Calculated properties

We ran r2SCAN meta-GGA on YNbO4 (P21) and found that its cell volume per atom is 12.0 Å^3/atom. In the lab, YNbO4 (C2/c) shows a volume of 12.22 Å³/atom (diffraction).